{"compound": "AlB7N8", "space_group": "Cm", "method": "PBE+D3(BJ)", "calculated direct band gap [eV]": 1.940}
{"compound": "cubic ZnSe", "method": "B3LYP", "calculated direct band gap [eV]": 2.395, "observed": "band gap 2.67 eV (zincblende)"}
{"compound": "Sn", "space_group": "Fm-3m", "method": "PBE", "density of states within about 0.2 eV of the Fermi energy [states/eV per atom]": 0.548, "mean carrier speed at the Fermi energy [10⁵ m/s]": 14.48, "Drude plasma energy ħω_p averaged over directions [eV]": 10.52, "direction-averaged resistivity scaling figure of merit (ρ0λ) [10⁻¹⁶ Ω m²]": 6.736, "ΔE with respect to the β-tin structure [meV/atom]": 25.43}
{"compound": "alumotantite (TaAlO4)", "system": "+1% biaxial strain in the (001) plane", "method": "mBJ", "directional harmonic mean hole mass ⟨1/mh*⟩⁻¹ [m₀]": 1.826}
{"compound": "Al2GaY3N6", "space_group": "P3m1", "method": "PBEsol", "atomic volume [Å³ per atom]": 14}
{"compound": "PdNbSi2", "space_group": "P2_1/m", "system": "at 6 GPa", "method": "PET-OMAD-S (machine-learned potential)", "atomic volume [Å³ per atom]": 14}
{"compound": "Ga2TeSe", "space_group": "P-6m2", "system": "-1% uniaxial strain along [11-20]", "method": "PET-OMAD-S+D3(BJ) (machine-learned potential)", "strain energy [meV/atom]": 0.607, "longitudinal stress in uniaxial tension (+) or compression (−) [GPa]": -0.767}
{"compound": "NiAs-type MnSe", "system": "+2% biaxial strain in the (0001) plane", "method": "PBE", "frequency of the lowest Γ-point optical mode (negative values denote imaginary frequencies) [cm-1]": 71.60}
{"compound": "4H-ZnS", "space_group": "P63mc", "system": "started as P63mc (form 2)", "method": "PET-OMat-S (machine-learned potential)", "ΔE relative to P63mc (form 1) [meV/atom]": 0.69}
{"compound": "antiperovskite AlTi3N", "system": "on the lattice of Ti3InN", "method": "PBE", "calculated energy gap [eV]": 0.0}
{"compound": "Pt2TaTe6", "space_group": "C2/m", "method": "optB88-vdW", "atomic volume [Å³ per atom]": 29}
{"compound": "CsCl-type AgLi", "space_group": "Pm-3m", "method": "PET-OMat-S (machine-learned potential)", "remark": "without LO-TO splitting", "ω_max(Γ) [cm-1]": 307}
{"compound": "BiKS2", "space_group": "R-3m", "system": "P2/m order with 50% unlike pairs", "method": "PBEsol", "atomic volume [Å³ per atom]": 27, "observed": "BiKS2 (R-3m): volume 27.18 Å³/atom (293 K, diffraction)"}
{"compound": "fcc Co", "method": "PBE", "magnetization M [μ_B/atom]": 1.7, "observed": "saturation moment per atom 1.74 μB (fcc, saturation magnetization)"}
{"compound": "WVSe2Te2", "space_group": "P-6m2", "method": "r2SCAN", "largest on-site spin moment [Bohr magnetons]": 1.059}
{"compound": "ReVS4", "space_group": "P-3m1", "system": "+0.5% biaxial strain in the (0001) plane", "method": "LDA", "calculated energy gap [eV]": 0.0}
{"compound": "V2Hf3N5", "space_group": "R-3m", "system": "on the lattice of Hf3Ti2N5", "method": "PBE", "density of states within about 0.2 eV of the Fermi energy [states/eV per atom]": 0.556, "spin polarisation in the vicinity of the Fermi level [%]": 24.30, "largest on-site spin moment [Bohr magnetons]": 0.602}
{"compound": "MnCrO4", "space_group": "Cmmm", "system": "at 5 GPa", "method": "rSCAN", "density of states within about 0.2 eV of the Fermi energy [states/eV per atom]": 0.205, "spin polarisation in the vicinity of the Fermi level [%]": -98.87, "largest on-site spin moment [Bohr magnetons]": 2.595}
{"compound": "double perovskite TaInSr2O6", "method": "LAK", "remark": "doubtful: it includes the strain energy of another functional's geometry", "enthalpy of formation [eV/atom]": -3.1}
{"compound": "MoWN2", "space_group": "Cc", "system": "-1% biaxial strain in the (001) plane", "method": "PBE", "atomic volume [Å³ per atom]": 10}
{"compound": "HfSiC2", "space_group": "P3m1", "method": "PET-OMat-S (machine-learned potential)", "atomic volume [Å³ per atom]": 13}
{"compound": "InAlGe", "space_group": "P63/mmc", "system": "at 6 GPa", "method": "PBEsol", "remark": "doubtful", "density of states within about 0.2 eV of the Fermi energy [states/eV per atom]": 0.427}
{"compound": "MgPb2TeO6", "space_group": "Fm-3m", "system": "-0.75% biaxial strain in the (001) plane", "method": "r2SCAN", "electron effective mass m* [m₀]": 0.49}
{"compound": "AlNiY", "space_group": "P-62m", "method": "LAK", "remark": "doubtful: it includes the strain energy of another functional's geometry", "enthalpy of formation [eV/atom]": -0.5}
{"compound": "RuLaBa2O6", "space_group": "R-3", "system": "at 5 GPa", "method": "PBE", "unit-cell edge length a [Å]": 6.059, "c [Å]": 14.58, "calculated density [g/cm3]": 6.564, "mean nearest-neighbour distance [Å]": 2.158, "shortest interatomic distance involving Ru [Å]": 1.961}
{"compound": "FeV9C6", "space_group": "I4/m", "method": "PBE", "unit-cell edge length a [Å]": 5.349, "c [Å]": 10.43}
{"compound": "δ-MoN", "space_group": "P63mc", "method": "PBE", "density of states within about 0.4 eV of the Fermi energy [states/eV per atom]": 0.389}
{"compound": "SnGeSi10", "space_group": "Cm", "system": "-2% biaxial strain in the (100) plane", "method": "HSE06@PBE", "calculated direct band gap [eV]": 1.347}
{"compound": "MoTiSi4", "space_group": "Amm2", "system": "+1.2% biaxial strain in the (100) plane", "method": "PBEsol", "largest Mo–ligand distance in the first coordination shell [Å]": 2.953, "out-of-plane strain normal to (100) [%]": -1.215}
{"compound": "Sn4CdPdY2", "space_group": "P4/mmm", "method": "PET-OMat-S (machine-learned potential)", "atomic volume [Å³ per atom]": 24}
{"compound": "GaAlYN3", "space_group": "P3m1", "system": "on the lattice of YScGaN3", "method": "LDA", "directional harmonic mean hole mass ⟨1/mh*⟩⁻¹ [m₀]": 0.496}
{"compound": "monoclinic NbAlO4", "system": "on the lattice of GaNbO4", "method": "PBEsol", "electron effective mass m* [m₀]": 1.51}